First-principles data

formula, symmetry, system, method, result, experimental value
LaPd4P2, P4_2/mnm, "neutral N_i, supercell size: 28 atoms", optB88-vdW, density of states within about 0.4 eV of the Fermi energy 0.529 states/eV per atom, -
ZrCo3Si2, P6/mmm, "neutral C_i, supercell size: 36 atoms", HSEsol, density of states within about 0.4 eV of the Fermi energy 0.297 states/eV per atom, -
HfZr3TiN5, I4mm, "O_N (next to 1 Hf, 1 Ti and 4 Zr), O doping level: 20%", r2SCAN+SOC, density of states within about 0.4 eV of the Fermi energy 0.364 states/eV per atom, -
Zr5BSn3, P6_3/mcm, -, HSEsol, density of states within about 0.4 eV of the Fermi energy 0.505 states/eV per atom, -
alpha-molybdenum diboride, -, -, vdW-DF-C09, density of states within about 0.4 eV of the Fermi energy 0.491 states/eV per atom, -
Ni6CuGe, P-6m2, "neutral Ni vacancy (site 1 of 2), 24-atom cell", r²SCAN, density of states within about 0.4 eV of the Fermi energy 0.959 states/eV per atom; spin polarization near the Fermi level -50.51 %; net spin magnetic moment per cell 6.597 Bohr magnetons; highest spin moment of any atom 0.455 Bohr magnetons, -
V5S4, I4/m, "Ru_V (7-fold site), Ru doping level: 20%", GGA-PBEsol, density of states within about 0.4 eV of the Fermi energy 0.639 states/eV per atom, -
HoCu2Si2, I4/mmm, -, GGA-PBEsol, density of states within about 0.4 eV of the Fermi energy 1.106 states/eV per atom; spin polarization near the Fermi level -76.95 %; highest spin moment of any atom 3.670 Bohr magnetons, "ordered moment = 8.22 μB (for Ho, 4.2 K, neutron powder diffraction)"